[BEEF-vdW] CaScLi₂Ga₂ [P3̄m1]: volume = 21.0 Å³ per atom
[MACE-MPA-0 (machine-learned potential)] TiMo₂Ir [F4̄3m]: volume = 15.3 Å³ per atom
[DFT (PBEsol)] Sc₂PbSnO₆ [R3], +2% equibiaxial strain in (0001): volume = 13.2 Å³ per atom
[r2SCAN+SOC] Ca2CuAl3 [R-3m]: volume = 20.0 Å³ per atom
[PET-OMat-S (machine-learned potential)] A-Gd₂O₃, -2.4% equibiaxial strain in (101̄0): volume = 14.3 Å³ per atom; vs observed: unstrained Gd2O3 (Ia-3): volume = 15.80 Å³/atom (293 K, diffraction)
[r2SCAN meta-GGA] SnPbHgO₂Cl₂ [Cm]: volume = 22.0 Å³ per atom
[SG4] Ni₃InSnSe₂ [R3̄m]: volume = 16.4 Å³ per atom
[DFT (PBEsol)] In₄SbBi₃ [P4̄3m]: volume = 37.1 Å³ per atom
[AM05] TiPtAg [P4/nmm]: volume = 15.8 Å³ per atom
[WC] KRbSiF₂Cl₄ [Cm]: volume = 23.4 Å³ per atom
[PBE0] CaAlGeH [P3m1]: volume = 17.7 Å³ per atom
[PET-MAD-S 1.6 (machine-learned potential)] Ga₂Al₂N₃P [Cmm2], +0.5% equibiaxial strain in (001): volume = 13.0 Å³ per atom